According to PBE, TiAg3 (space group Pm-3m) has a volume per atom of 18.1 A^3/atom.
At the PBE level, Nb$_2$CN (space group Pmmm, orthorhombic) shows a volume per atom of 11.1 A^3/atom.
According to r²SCAN, ZnCdSe$_2$ (space group P-4m2, tetragonal) has a volume per atom of 25.6 A^3/atom.
According to PBE, Mo2NbGe6 (space group C222) has a volume per atom of 15.7 A^3/atom.
At the PBEsol level, ZrSi$_4$C$_3$Ge$_2$ (space group P3m1, trigonal) shows a volume per atom of 14.1 A^3/atom.
At the PBEsol level, PbSnSi$_2$Ge$_4$ (space group I-4, tetragonal) ((001) in-plane biaxial strain of -1%) shows a volume per atom of 25.0 A^3/atom.
At the PBE level, VWSe$_4$ (space group P2$_1$/c, monoclinic) (non-spin-polarized) shows a volume per atom of 19.8 A^3/atom.
At the PBEsol level, Al$_6$NiCoRu (space group P-3m1, trigonal) shows a volume per atom of 15.3 A^3/atom.
According to MACE-MPA-0+D3(BJ) (machine-learned potential), 2H-copper(I) gallium oxide (space group P6$_3$/mmc, hexagonal) ((0001) in-plane biaxial strain of +1.6%) has a volume per atom of 11.5 A^3/atom. Experiment gives unstrained CuGaO2 (R-3m) a volume of 11.32 Å³/atom (diffraction).
At the LDA level, rock-salt LiCl (space group Fm-3m) shows a volume per atom of 15.6 A^3/atom. In experiments on it, the volume is 17.00 Å³/atom (diffraction).
At the SevenNet-l3i5 (machine-learned potential) level, wolframite nickel tungsten oxide (uniaxial strain ε = +1% along [100]) (remark: not the ground state) shows a volume per atom of 11.3 A^3/atom. When unstrained NiWO4 (P2/c) is measured, the volume is 10.65 Å³/atom (diffraction).
According to r²SCAN+rVV10, Mo$_3$TiSe$_8$ (space group P-6m2, hexagonal) has a volume per atom of 21.0 A^3/atom.
At the PBEsol level, SnP$_3$ (tin triphosphide) (space group R-3m, rhombohedral) (under 8 GPa pressure) shows a volume per atom of 17.5 A^3/atom. Measurements on SnP3 (R-3m) at ambient pressure find a volume of 20.65 Å³/atom (diffraction).
According to PET-OMat-S (machine-learned potential), CNdRh3 (space group #221) (+0.75% (001) biaxial strain) has a volume per atom of 15.2 A^3/atom.
At the WC level, AlIn$_3$P$_4$ (space group P-43m, cubic) ((001) in-plane biaxial strain of -2.4%) shows a volume per atom of 23.4 A^3/atom.
At the revPBE level, MnAs (manganese monoarsenide) (space group Pnma, orthorhombic) (remark: doubtful) shows a volume per atom of 17.5 A^3/atom.